compound	space group	system	theory	remark	cell volume per atom [Å³/atom]	observed
Ti3GaC	Pm-3m	+3% biaxial strain in the (001) plane	r2SCAN-L	-	15	-
MoSi2-type Cr2Al	-	-	r2SCAN	-	12	-
C10H16N2O8Pd	P1	at 0.5 GPa	r2SCAN+rVV10	doubtful: the cell isn't fully relaxed	8	C10H16N2O8Pd (P1) at ambient pressure: volume 8.65 Å³/atom (200 K, diffraction)
TaO2	I4_1/amd	-	PBEsol	-	12	TaO2 (I41/a): volume 11.31 Å³/atom (diffraction)
InAl3P4	I4/mmm	-	GFN1-xTB (tight binding)	-	18	-
zircon-type LuAsO4	-	-	HSE06	-	13	volume 12.53 Å³/atom (diffraction)
NaAg3HfTe4	P-43m	+2.4% uniaxial strain along [001]	r2SCAN	-	33	-
La2VNiO6	R-3	-0.5% biaxial strain in the (0001) plane	r2SCAN	not the ground state	12	-
Mo4Mn5CrCo2	C2/m	-	PET-OMat-S (machine-learned potential)	-	12	-
C7H10O5	P21	at 1 GPa	r2SCAN+D3(BJ)	-	8	C7H10O5 (P21) at ambient pressure: volume 9.03 Å³/atom (100 K, diffraction)
LaHg2Zn	Fm-3m	-	LDA	-	23	-
La3Y2AlO9	P3m1	-	MACE-MPA-0+D3(BJ) (machine-learned potential)	-	14	-
FeNi9Li2	P4/mmm	-	PBEsol	-	10	-
Ti2CuAl2	R3m	+2% uniaxial strain along [0001]	r2SCAN	-	16	-
Cd5Hg2STe6	Cm	-	r2SCAN	-	34	-
Hf2Zr2RuRh3	Pm	Amm2 order with 40% unlike pairs	r2SCAN	-	18	-
MgPdPtGe2	I-4m2	-	r2SCAN+SOC	-	18	-
Na2SrCdSb2	P-4m2	-	PET-OMAD-S (machine-learned potential)	-	31	-
CrB-type ScSi	Cmcm	+1% biaxial strain in the (100) plane	PET-OMAD-S (machine-learned potential)	-	18	-
ordered SnS0.75Te0.25	Amm2	-	PBEsol	-	26	-
U3RuRh2Sn3	P-6	+0.5% biaxial strain in the (0001) plane	MACE-MPA-0 (machine-learned potential)	-	21	-
Hf2TaSi2	P4/mbm	-	PBEsol	-	17	-
Hf6NO	P-3	-1% biaxial strain in the (0001) plane	r2SCAN	-	17	-
Mg4IrPtAl2	P-6m2	-	SCAN+rVV10	-	17	-
Ti3MoN4	R-3m	+2% biaxial strain in the (0001) plane	PBEsol	-	10	-
Ta8Co	I4/mmm	-3% biaxial strain in the (001) plane	SevenNet-l3i5 (machine-learned potential)	-	17	-
SnO2	Fd-3m	-	PET-OMat-S (machine-learned potential)	-	16	SnO2 (P42/mnm): volume 11.91 Å³/atom (diffraction)
Ca2Pt2Hg	Immm	-	HSE06	-	23	-
Ba2ZrO2Se2	I4/mmm	-	PBEsol	-	22	-
Ti3VN4	Cmmm	-	rMS-RPBEl	-	9	-
Sr2BiSbO2S3	P-1	P-1 order with 80% unlike pairs	HSE06	-	22	-
Sc4SiGeSe2	P2/m	-	PBEsol	-	20	-